{"formula": "C14 HfAl2", "sg": "P63/mmc", "xc": "PBE0", "formation enthalpy [eV atom⁻¹]": -0.52}
{"formula": "monoclinic EuO4P", "xc": "BLYP", "formation enthalpy [eV atom⁻¹]": -2.73, "observed": "formation enthalpy = -3.231 eV/atom (powder, 298 K, oxide melt solution calorimetry)"}
{"formula": "Cr3Si-type AlNb3", "xc": "PBE+D3", "formation enthalpy [eV atom⁻¹]": -0.18, "observed": "formation enthalpy = -77 kJ/mol, or -0.2 eV/atom (powder, 298 K, Knudsen effusion vapour pressure)"}
{"formula": "cubic Laves phase Ir2La", "xc": "rev-vdW-DF2", "formation enthalpy [eV atom⁻¹]": -0.74}
{"formula": "tetragonal lanthanum silver antimonide (LaAgSb2)", "sg": "P4/nmm, No. 129", "xc": "BLYP", "formation enthalpy [eV atom⁻¹]": -0.67}
{"formula": "aragonite-type BaCO3", "xc": "B3LYP", "formation enthalpy [eV atom⁻¹]": -2.44, "observed": "formation enthalpy = -1216.3 kJ/mol (witherite, 298 K)"}
{"formula": "beta-Ba2O4Ti", "xc": "vdW-DF-cx", "formation enthalpy [eV atom⁻¹]": -3.17, "observed": "formation enthalpy = -2243 kJ/mol (298 K)"}
{"formula": "chalcopyrite AgInSe2", "xc": "DFT-HSE06", "formation enthalpy [eV atom⁻¹]": -0.55, "observed": "formation enthalpy = -241.8 kJ/mol"}
{"formula": "wurtzite-stannite CdCu2GeS4", "sg": "Pmn2_1, No. 31", "xc": "vdW-DF2", "formation enthalpy [eV atom⁻¹]": -0.47}
{"formula": "trigonal strontium germanide (SrGe2)", "sg": "P-3m1, No. 164", "xc": "DFT-r2SCAN", "formation enthalpy [eV atom⁻¹]": -0.58}
{"formula": "mixed-valence perovskite AuBr3Cs", "xc": "r2SCAN0", "formation enthalpy [eV atom⁻¹]": -1.08}
{"formula": "tetragonal thallium cadmium iodide (Tl4CdI6)", "sg": "P4/mnc, No. 128", "xc": "AM05", "formation enthalpy [eV atom⁻¹]": -0.58}
{"formula": "tetragonal Cs5P5Se12", "sg": "P-4, No. 81", "xc": "revPBE+D3", "formation enthalpy [eV atom⁻¹]": -0.58}
{"formula": "tetragonal FeTe", "sg": "P4/nmm, No. 129", "xc": "DFT-PBEsol", "formation enthalpy [eV atom⁻¹]": -0.03}
{"formula": "trigonal cesium hafnium fluoride (Cs2HfF6)", "sg": "P-3m1, No. 164", "xc": "DFT-HSE06", "formation enthalpy [eV atom⁻¹]": -3.58}
{"formula": "tetragonal B8Cd12Ge17O58", "sg": "P-4, No. 81", "xc": "PBE+D3", "formation enthalpy [eV atom⁻¹]": -1.73}